PBE run on cubic Ba2HfZrO6 (Fm-3m, #225) finished: volume = 15.0 Å³/atom
MEAM (force field) run on orthorhombic MoPt2 (Immm, #71) finished: volume = 14.9 Å³/atom; vs observed: volume = 14.77 Å³/atom (diffraction)
PBEsol run on 3R-CuRhO2, +0.75% shear strain between [0001] and [1-100] finished: mean distance to the nearest neighbour = 1.879 Å, shortest distance from O to its first shell of neighbours = 1.827 Å, longest distance from O to its first shell of neighbours = 2.035 Å
B3LYP run on tetragonal ScTaO4 (P-4m2, #115) finished: calculated band gap = 4.39 eV
PBE run on tetragonal Hf5TiN6 (P4/mmm, #123), -1% uniaxial strain along [100] finished: calculated band gap = 0.00 eV
PBE run on rhombohedral Pb5S2Se3 (R-3m, #166) finished: volume = 28.8 Å³/atom
PBE run on orthorhombic HfSiO4 (Pmc21, #26) finished: formation energy = -3.08 eV/atom; vs observed: HfSiO4 (I41/amd): formation enthalpy = -2050 kJ/mol (powder, 298 K, drop solution calorimetry)
r2SCAN+rVV10 run on Ba2SnPbO6 (P4/mmm) (remark: doubtful) finished: density of states within about 0.2 eV of the Fermi level = 0.037 states/eV per atom
r2SCAN run on rhombohedral CsHgAs3O6 (R3, #146), +2% biaxial strain in the (0001) plane finished: hole mass (harmonic mean over directions) = 0.940 m_e, energy relative to the unstrained cell = 1.951 meV/atom, mean in-plane stress, positive in tension = 0.937 GPa
WC run on rhombohedral Ge3C (R3m, #160) finished: density of states within about 0.2 eV of the Fermi level = 0.153 states/eV per atom, mean Fermi velocity = 4.346 10⁵ m/s
RPBE run on hexagonal InNbC2 (P63mc, #186), +2.4% biaxial strain in the (11-20) plane (remark: doubtful) finished: mean electron effective mass = 0.66 m_e
HSE06@PBE run on monoclinic Cs3BrI2 (C2/m, #12), +3% biaxial strain in the (010) plane, other dimensions held finished: calculated smallest direct gap = 4.743 eV
PBEsol run on RbH8InN4 (P4/n) finished: volume = 11.2 Å³/atom
PBEsol run on trigonal MgZnSe2 (P3m1, #156) finished: lattice constant a = 4.086 Å, lattice constant c = 6.711 Å, density = 4.238 g/cm³, mean distance to the nearest neighbour = 2.475 Å, shortest distance from Zn to its first shell of neighbours = 2.444 Å, longest distance from Zn to its first shell of neighbours = 2.483 Å
PBEsol+D3(BJ) run on trigonal HgZnSe2 (P-3m1, #164) finished: formation energy = -0.22 eV/atom
PBE run on monoclinic ReFeB8 (C2/m, #12), on the lattice of CrFeB8 finished: calculated band gap = 0.00 eV
PBEsol run on monoclinic GaAsP2Se6 (P21, #4) finished: shortest distance from Se to its first shell of neighbours = 2.151 Å, longest distance from Se to its first shell of neighbours = 2.540 Å
PBE run on Ru3NiSi3 (Pnma) finished: lattice constant a = 5.057 Å, lattice constant b = 4.084 Å, lattice constant c = 16.88 Å
PBEsol run on monoclinic InAlO3 (Cm, #8) finished: mean electron effective mass = 0.26 m_e
WC run on tetragonal AlNbO4 (P-4m2, #115) (remark: doubtful) finished: mean electron effective mass = 0.68 m_e
GLLB-SC run on trigonal InGaSe2 (P3m1, #156), -0.75% biaxial strain in the (0001) plane finished: hole mass (harmonic mean over directions) = 0.336 m_e
rev-vdW-DF2 run on cubic Ge3N4 (I-43d, #220), -2.25% biaxial strain in the (110) plane finished: mean electron effective mass = 0.22 m_e
PBE run on trigonal NiAgAl3 (P3m1, #156), +3.6% biaxial strain in the (0001) plane finished: density of states within about 0.4 eV of the Fermi level = 0.242 states/eV per atom, energy relative to the unstrained cell = 28.53 meV/atom, mean in-plane stress, positive in tension = 7.557 GPa
SevenNet-l3i5 (machine-learned potential) run on Sr2HfTiO6 (Pmm2) (remark: without LO-TO splitting) finished: highest zone-center phonon frequency = 741 cm-1